Calculated properties

According to r²SCAN, Ti4Ge3Sb5 [P-42m] has an enthalpy of formation of -0.41 eV atom⁻¹.
According to r²SCAN, C₄O₂RbSe₆Ta₈ [P3̄m1] has a total magnetic moment per atom of 0.00 Bohr magnetons per atom.
According to r2SCAN+rVV10, CaInTe₂ [P4/mmm] has a theoretical density of 5.47 g/cm^3, a ΔE vs. competing phases of 58 meV per atom, a cohesion energy of 3.59 eV atom⁻¹ and a DOS(EF) of 0.28 per eV per atom.
According to r²SCAN, FNaO₄Sr₄ [I4/m] has an enthalpy of formation of -2.92 eV atom⁻¹.
At the a hybrid's calculation of manganese's light (HSE06 ΔSCF on r2SCAN+U's structure, scaled to measurement) level, K2Ca(HF2)4 [P4/nnc] shows an emission energy Eem of Mn²⁺ of 2.23 eV.
At the G₀W₀@r2SCAN (with r2SCAN's spin-orbit coupling added) level, NaZnAs [P4/nmm] shows a computed smallest direct gap from G0W0 with spin-orbit coupling of 1.39 eV and a computed difference between the direct and fundamental band gaps (G0W0+SOC) of 0.00 eV.
According to r2SCAN+rVV10, Ca₅O₁₃V₃ [P6̄] has a computed VBM–CBM gap of 2.66 eV.
At the r2SCAN+rVV10 level, In₂S₃ [Ia3̄] shows a theoretical density of 4.74 g/cm^3, a ΔE vs. competing phases of 48 meV per atom and a cohesion energy of 3.63 eV atom⁻¹. In the lab, In2S3 (I41/amd) shows a density of 4.63 g/cm³ and a cohesive energy of 3.45 eV per atom (heats of formation).
According to r²SCAN, Mg₅Nb₄O₁₅ [P3̄] has a mean atomic volume of 10.8 Å^3/atom.
At the r2SCAN+D4 level, GeSeU₂ [C2/c] shows a mean atomic volume of 25.3 Å^3/atom.
At the r²SCAN level, ThPdIn [P-62m] shows a bulk modulus B of 107 GPa.
At the r2SCANh level, CaY8Mn7O24 [P-1] shows a computed VBM–CBM gap of 1.46 eV.
According to r²SCAN, O₄₈Sn₁₅TaTcZr₇ [P1] has a bulk modulus B of 196 GPa.
At the r²SCAN level, a (111)-oriented surface of L21 GeRu₂V shows an E_surf of 2.24 J/m^2.
At the r2SCAN+U level, KNi2Al2Ge2SbO12 [P-1] shows a mean atomic volume of 13.0 Å^3/atom.
According to r²SCAN, N₆TaY₅ [P6₃/mmc] has a theoretical density of 7.17 g/cm^3, a ΔE vs. competing phases of 58 meV per atom, a cohesion energy of 6.58 eV atom⁻¹ and a DOS(EF) of 0.06 per eV per atom.
At the r²SCAN level, SrNiGa3 [I4mm] shows an enthalpy of formation of -0.46 eV atom⁻¹.
At the r2SCAN+rVV10 level, Ge₄KNi₄Sc₁₆Te₁₆ [P2/m] shows a shear modulus μ of 25 GPa and a Young's modulus of 63 GPa.
At the r2SCAN+rVV10 level, the (310) surface of Zn2BeS3 [Cmc21] shows an E_surf of 0.68 J/m^2.
According to r²SCAN, CsGdO2 [P63/mmc] has a total magnetic moment per atom of 0.00 Bohr magnetons per atom.
According to r²SCAN, O₄TiV [Cmmm] has a theoretical density of 4.46 g/cm^3, a ΔE vs. competing phases of 43 meV per atom and a cohesion energy of 6.39 eV atom⁻¹.
At the r²SCAN level, AgMn₄Se₈Zn [F4̄3m] shows an enthalpy of formation of -0.68 eV atom⁻¹.
At the r²SCAN level, tetragonal O₄TiZn₂ shows a theoretical density of 5.34 g/cm^3, a ΔE vs. competing phases of 13 meV per atom and a cohesion energy of 5.07 eV atom⁻¹. Experiment gives O4TiZn2 (spinel, Fd-3m) a density of 5.12 g/cm³.
At the r²SCAN level, Nb₅Si₄ [Pnma] shows a total magnetic moment per atom of 0.00 Bohr magnetons per atom.